DFT results

HSEsol run on CaLaCuTe3 (space group P21/m), (010) surface, 8.6 Å film (remark: doubtful: it includes the strain energy of another functional's geometry) finished: E_surf = 0.6 J/m2
PBEsol+U run on MgVO3 (space group Cmcm), Zn substituting for V, 25% Zn finished: cell spin magnetic moment = 1 Bohr magnetons, highest spin magnetic moment among all atomic sites = 1.009 Bohr magnetons
DFT-r2SCAN run on Sn3La4Sr2O2 (space group I4/mmm, No. 139) finished: formation energy per atom = -1.7 eV atom⁻¹
DFT-r2SCAN run on Pd2In (space group C2/m) finished: formation energy per atom = -0.6 eV atom⁻¹ [experiment: Pd2In (Pnma): formation enthalpy = -0.6261 eV/atom (powder, 320 K, liquid-tin solution calorimetry)]
r2SCAN+SOC run on IrFe7 (space group I4/mmm, No. 139), neutral vacant Ir site (Va_{Ir}), 32-atom supercell finished: D(E) averaged from about 0.4 eV below to about 0.4 eV above E_F = 0.707 states/eV per atom, cell spin magnetic moment = 79.53 Bohr magnetons, highest spin magnetic moment among all atomic sites = 2.915 Bohr magnetons, maximum absolute local orbital moment = 0.066 Bohr magnetons
DFT-r2SCAN run on (110)-oriented Ga8Co2Mn surface (space group Cmmm, No. 65), 12.8 Å thick finished: magnetic moment per atom = 0.3 μB/atom
DFT-HSE06 run on (110)-oriented Mo5V4 surface (space group I4/mmm, No. 139), 19.4 Å thick finished: calculated band gap E_g = 0.0 eV
DFT-PBEsol run on ZnCoRh2Sc4 (space group R-3m, No. 166), Ag on the Rh site (Ag_{Rh}), 1/8 substitution finished: substitution energy = 1.4 eV
DFT-PBEsol run on Pt2NiCu5 (space group Pmmm), neutral Cu vacancy (site 4 of 4), 32-atom cell, from the pure elements finished: defect formation energy = 1.5 eV
DFT-HSE06 run on Au2NiSb6 (space group P-31m, No. 162), neutral vacant Au site (Va_{Au}), vs. pure elements, 27 atoms/cell (remark: doubtful: it includes the strain energy of another functional's geometry) finished: defect formation energy = 0.8 eV
PET-OMAD-S (machine-learned potential) run on SnCuAg (space group I4/mmm, No. 139) finished: formation energy per atom = 0.0 eV atom⁻¹
HSE12 run on L12 Pt3Mn (space group Pm-3m, No. 221), Sb on the Pt site (Sb_{Pt}), 1/24 substitution finished: D(E) averaged from about 0.4 eV below to about 0.4 eV above E_F = 0.359 states/eV per atom, spin polarization near E_F = 3.83 %, highest spin magnetic moment among all atomic sites = 4.415 Bohr magnetons
SevenNet-l3i5 (machine-learned potential) run on RhBaO6I (space group P312, No. 149) finished: lowest zone-center optical phonon frequency (negative if imaginary) = 88.24 cm^-1
HSE03 run on Al6Zn2Sr (space group P4/mmm, No. 123), neutral vacant Sr site (Va_{Sr}), 36-atom supercell finished: D(E) averaged from about 0.4 eV below to about 0.4 eV above E_F = 0.373 states/eV per atom
vdW-DF-C09 run on ZrTi2TaGe2 (space group P4mm), neutral Ta vacancy, 24-atom cell finished: D(E) averaged from about 0.4 eV below to about 0.4 eV above E_F = 0.806 states/eV per atom
optB88-vdW run on MoCrNb (space group Imma, No. 74) (remark: doubtful: it includes the strain energy of another functional's geometry) finished: mixing energy relative to NbCr2 and NbMo2 in the Fd-3m structure = 24.99 meV atom⁻¹
EAM (force field) run on (001)-oriented Ni2PtCo3 surface (space group I4_1/amd, No. 141), 15.8 Å thick finished: E_surf = 2.0 J/m2
MACE-MPA-0 (machine-learned potential) run on Al2In2BAs5 (space group R3m, No. 160), Ge on the In site (Ge_{In}) (site 2 of 2), 1/8 substitution finished: substitution energy = 0.5 eV
DFT-r2SCAN run on SnSr5S6 (space group C2/m, No. 12) finished: formation energy per atom = -2.1 eV atom⁻¹
MS-B86bl run on tantalum tetratelluride (TaTe4) (space group C2/c, No. 15) finished: calculated energy separation between the highest filled and lowest empty states = 0.000 eV
GW (G0W0@PBEsol) run on SrLaAsS (space group R3m), (11-20) surface, 8.6 Å film finished: calculated band gap E_g = 2.1 eV
DFT-HSE06 run on caesium diuranate (Cs2U2O7) (space group C2/m, No. 12), neutral vacant O site (Va_{O}) (4-fold site), 33-atom supercell (remark: doubtful) finished: calculated max. energy gap near E_F = 2.161 eV
DFT-r2SCAN run on (010)-oriented AlInBSb3 surface (space group Cm, No. 8), 6.2 Å thick finished: electron affinity (EA) = 4.6 eV
mBEEF run on Pt9RuMg2 (space group P4/mmm, No. 123), Pd on the Ru site (Pd_{Ru}), 1/4 substitution finished: D(E) averaged from about 0.4 eV below to about 0.4 eV above E_F = 0.890 states/eV per atom
DFT-r2SCAN run on Rh6NbHf (space group P4/mmm, No. 123), neutral vacant Hf site (Va_{Hf}), 32-atom supercell finished: average outward displacement of the defect's nearest neighbors = -0.047 Å, maximum displacement of a host atom from its unrelaxed position = 0.065 Å
DFT-PBEsol run on MnCu4ZnAl2 (space group P4/mmm) finished: D(E) averaged from about 0.4 eV below to about 0.4 eV above E_F = 0.381 states/eV per atom, spin polarization near E_F = -17.29 %, highest spin magnetic moment among all atomic sites = 3.116 Bohr magnetons
DFT (LDA) run on Al3InP2As2 (space group P-4m2, No. 115), neutral As-on-P antisite (As_{P}), vs. pure elements, 32 atoms/cell (remark: doubtful: it includes the strain energy of another functional's geometry) finished: defect formation energy = 0.2 eV
DFT-PBEsol run on fergusonite LaNbO4 (space group C2/c), Al substituting for Nb, 1 in 4 finished: cell spin magnetic moment = 2 Bohr magnetons, highest spin magnetic moment among all atomic sites = 0.425 Bohr magnetons
DFT-PBEsol run on In2YBa (space group P4/mmm, No. 123) finished: D(E) averaged from about 0.4 eV below to about 0.4 eV above E_F = 0.667 states/eV per atom
DFT-HSE06 run on Mg2Cd4Se3Te3 (space group Cm), Sb substituting for Mg (next to 3 Se and 1 Te), 1 in 6 finished: calculated max. energy gap near E_F = 0.877 eV, calculated energy separation between the highest filled and lowest empty states = 0.766 eV, cell spin magnetic moment = 1 Bohr magnetons, highest spin magnetic moment among all atomic sites = 0.395 Bohr magnetons
DFT-HSE06 run on NaSnF2Cl (space group P21/m), (010) surface, 9.9 Å film finished: ionization energy = 6.3 eV
DFT-HSE06 run on (110)-oriented Al5PtIr4 surface (space group P4/mmm, No. 123), 8.3 Å thick finished: D(E) averaged from about 0.2 eV below to about 0.2 eV above E_F = 0.402 states/eV per atom